First-principles data

Crystal, Symmetry, Case, Method, Remark, Result, expt.
ordered CdS0.5Te0.5, No. 31, "neutral point defect V_Cd (next to 3 S and 1 Te), 32-atom cell, from the pure elements", PET-MAD-S 1.6+D3(BJ) (machine-learned potential), -, formation energy 3.0 eV, -
SrCaIrRh3, R3m, -, DFT (r2SCAN), -, volume 18 Å³/atom, -
Ta2WVS8, Pmm2, -, rVV10, -, formation energy -1.0 eV/atom, -
Al3 As1 B1 P3, No. 25, -, DFT-PBEsol, -, formation energy -0.3 eV/atom, -
ZrTa3Al2C2, P3m1, "neutral Ta-on-Al antisite (next to 6 Al and 6 Ta), 32-atom cell, from the pure elements", mBEEF, doubtful: it includes the strain energy of another functional's geometry, formation energy 1.3 eV, -
VRh, P4/mmm, -, DFT (r2SCAN), -, volume 13 Å³/atom, volume = 13.58 Å³/atom (diffraction)
(001)-oriented Ba2 In1 O4 surface, No. 139, 6.6 Å film, DFT-PBEsol, -, density of states within about 0.2 eV of the Fermi level 1.391 states/eV per atom, -
YScCu2O2Se2, P4mm, -, DFT-PBEsol, -, volume 15 Å³/atom, -
Y2CuTe, Cmcm, "(010) surface, 11.2 Å film", PET-OMat-S (machine-learned potential), -, surface energy 0.2 J/m2, -
CaPd4Sn2, I4/mcm, "Cu substituting for Pd, 1 in 16", DFT (r2SCAN), -, density of states within about 0.4 eV of the Fermi level 0.378 states/eV per atom, -
In1 Sb1 Se3, No. 36, -, r2SCAN+D3(BJ), -, formation energy -0.5 eV/atom, -
Ca1 Ga4 Pd2 Ru1, No. 166, "neutral point defect V_Ca, 32-atom cell", DFT (r2SCAN), -, mean outward shift of the defect site's first shell of neighbours -0.100 Å; largest shift of a host atom 0.110 Å, -
(100)-oriented Ga2 In1 P3 surface, No. 5, 11.8 Å film, r2SCAN+D3(BJ)-ATM+SOC, doubtful: it includes the strain energy of another functional's geometry, surface energy 0.9 J/m2, -
Co1 Mo1 Ta1 Ti1, No. 216, -, EAM (force field), -, bulk modulus 162 GPa, -
Mo1 Ni3 Pt4, No. 12, "point defect Au_Ni (next to 4 Mo and 8 Pt), 1 in 12", SevenNet-l3i5 (machine-learned potential), -, substitution energy 1.5 eV, -
Ti3TaC2N2, R-3m, "(11-20) surface, 4.6 Å film", r2SCAN+SOC, -, work function 3.7 eV, -
Ca2 Mn1 O4, No. 64, "neutral point defect V_Mn, 28-atom cell", TASK, not the ground state, net spin moment of the cell 9 μB; largest spin moment on one atom 2.947 μB, -
(11-20)-oriented As1 Br6 Cd1 Tl1 surface, No. 149, 3.5 Å film, DFT (r2SCAN), -, calculated band gap 2.4 eV, -
Ag2 O4 Sn1 Zn1, No. 7, -, hybrid DFT (HSE06), -, mean distance from Sn to its 4 nearest neighbours 1.957 Å, -
CoPt3Cu3Ni, C2, -, DFT (r2SCAN), doubtful: the cell and its end members may not have kept one structure, energy of mixing from CoPt3Ni4 and CoPt3Cu4 in the Imm2 structure 13.60 meV/atom, -
LiCd2La3Pd3, Amm2, -, OFR2, doubtful: it includes the strain energy of another functional's geometry, energy of mixing from LiLaPd and CdLaPd in the P-62m structure 3.904 meV/atom, -
(110)-oriented Au2 Cu1 Ti1 surface, No. 123, 6.3 Å film, DFT (r2SCAN), -, work function 4.5 eV, -
(10-11)-oriented Co6 Ru1 surface, No. 148, 12.4 Å film, hybrid DFT (HSE06), -, net magnetic moment 1.9 μB/atom, -
Ca3 Cu1 Pt3, No. 63, "neutral point defect C_i, 42-atom cell", GAM, -, density of states within about 0.4 eV of the Fermi level 0.407 states/eV per atom, -